First-principles data

| crystal | symmetry | system | measured | functional | remark | result |
|---|---|---|---|---|---|---|
| wurtzite BeTe | P6_3mc, No. 186 | uniaxial strain ∥ [11-20]: +1.5% | - | DFT (PBEsol) | - | E_strained − E_unstrained 1.564 meV atom⁻¹; uniaxial stress (tension positive) 1.523 GPa |
| TiWHf2O8 | Pm, No. 6 | - | - | PET-OMat-S (machine-learned potential) | - | atomic volume 12.1 Å3/atom |
| AlMo2 | Fm-3m, No. 225 | - | - | EAM (force field) | - | atomic volume 18.6 Å3/atom |
| 8H-SiC | P6_3mc, No. 186 | -0.8% isotropic strain within the (10-10) plane | unstrained SiC (4H, P63mc): hole mass 1 m_e (300 K) | GFN1-xTB (tight binding) | - | direction-averaged hole mass mh (harmonic mean) 0.940 m_0 |
| NiCo3Si8 | C2/m, No. 12 | - | - | GFN1-xTB (tight binding) | - | atomic volume 13.9 Å3/atom |
| MnAu2F6 | P4_2/mnm, No. 136 | - | - | PBE+U | - | largest atomic spin magnetic moment 4.150 μ_B |
| ZrHfN | Cmmm, No. 65 | - | - | DFT (PBE) | - | lattice constant a 7.545 Å; b 7.685 Å; c-axis lattice parameter 3.280 Å; calculated density 9.910 g/cc; mean nearest-neighbour distance 2.247 Å; minimum distance from Zr to its nearest neighbors 2.269 Å |
| Pt2Co2GeSi3 | Pm | - | - | DFT (PBEsol) | - | E_form -0.61 eV/atom |
| ZnHgCdS3 | P3m1, No. 156 | -2% isotropic strain within the (0001) plane | - | PET-MAD-S 1.6 (machine-learned potential) | without LO-TO splitting | highest-frequency Γ mode without LO–TO splitting 332 cm-1 |
| Ge3Si5 | Cm, No. 8 | - | - | GW (G0W0 from PBE) | - | theoretical minimum vertical band gap 1.377 eV |
| Nb3CS2 | P-3m1 | at 12 GPa | - | DFT (PBEsol) | - | lattice constant a 3.075 Å; c-axis lattice parameter 19.43 Å; calculated density 7.406 g/cc; mean nearest-neighbour distance 2.348 Å; minimum distance from C to its nearest neighbors 2.140 Å; maximum first-shell bond length around carbon 2.196 Å |
| Co2P | Fm-3m, No. 225 | same cell size and shape as Ir2P | - | PET-OMat-S (machine-learned potential) | - | longitudinal wave speed cL in a polycrystal 4.385 km/s; polycrystalline transverse sound velocity 2.683 km/s; ΘD (elastic) 361.1 K |
| AlYS3 | R-3c, No. 167 | - | - | DFT (PBE) | - | atomic volume 19.7 Å3/atom |
| MnSrSbF | P4/nmm, No. 129 | +1.5% isotropic strain within the (001) plane | - | DFT (r2SCAN) | - | atomic volume 22.5 Å3/atom |
| orthorhombic Ta3N5 | - | - | volume 12.73 Å³/atom (diffraction) | DFT (PBE) | - | atomic volume 13.0 Å3/atom |
| W3Mo2 | Fmmm | - | - | PET-MAD-S 1.6 (machine-learned potential) | - | atomic volume 15.9 Å3/atom |